TlI (Cmcm): calculated and measured properties

### Cohesive energy
| source | value | notes |
|---|---|---|
| r2SCAN+rVV10 | 2.63 eV/atom | calculated |
| PBE | 2.32 eV/atom | calculated |
| r²SCAN | 2.42 eV/atom | calculated |
| measured | 2.1 eV per atom | - |
| measured | 425 kJ/mol, or 2.2 eV per atom | heats of formation |

### Debye temperature
| source | value | notes |
|---|---|---|
| r2SCAN+rVV10 | 107 K | calculated |
| PBEsol | 104.2 K | calculated |
| measured | 103 K | polycrystal, calorimetric, specific heat at 1.7-20 K |

### Bulk modulus
| source | value | notes |
|---|---|---|
| r2SCAN+rVV10 | 18.55 GPa | calculated |
| PBEsol | 18.14 GPa | calculated |
| LDA | 22.8 GPa | calculated |
| rev-vdW-DF2 | 16.42 GPa | calculated |
| optB88-vdW | 16.8 GPa | calculated |
| measured | 17.1 GPa | - |

### Band gap
| source | value | notes |
|---|---|---|
| r²SCAN | 2.53 eV | calculated |
| r2SCAN+rVV10 | 2.40 eV | calculated |
| LDA (VWN) | 1.87 eV | calculated |
| PBEsol | 1.84 eV | calculated |
| rSCAN | 2.36 eV | calculated |
| r2SCAN+SOC | 2.01 eV | calculated |
| HSE06 | 2.62 eV | calculated |
| LDA | 1.84 eV | calculated |
| GLLB-SC | 3.48 eV | calculated |
| HSE06@PBE | 2.53 eV | calculated |
| GW (G0W0 from PBEsol) | 2.98 eV | calculated |
| PBE | 2.08 eV | calculated |
| G0W0 with spin-orbit coupling | 2.82 eV | calculated |
| GW (G0W0 from PBE) | 3.02 eV | calculated |
| measured | 2.79 eV | - |
| measured | 2.87 eV | single crystal, 2 K, polarised reflectance |
| measured | 2.8 eV | - |

### Density
| source | value | notes |
|---|---|---|
| r2SCANh | 6.83 g/cm³ | calculated |
| rev-vdW-DF2 | 7.059 g/cm³ | calculated |
| optB86b-vdW | 7.12 g/cm³ | calculated |
| HSE06+D3 | 7.43 g/cm³ | calculated |
| r2SCAN+rVV10 | 7.2 g/cm³ | calculated |
| PBE | 6.48 g/cm³ | calculated |
| r²SCAN | 6.84 g/cm³ | calculated |
| measured | 7.09 g/cm³ | 288 to 298 K |
| measured | 7.1 g/cm³ | yellow rhombic |

### Melting point
| source | value | notes |
|---|---|---|
| r²SCAN | 538.3 K | calculated |
| measured | 442 °C, or 715 K | - |
| measured | 440 °C, or 713 K | - |
| measured | 438 °C, or 711 K | - |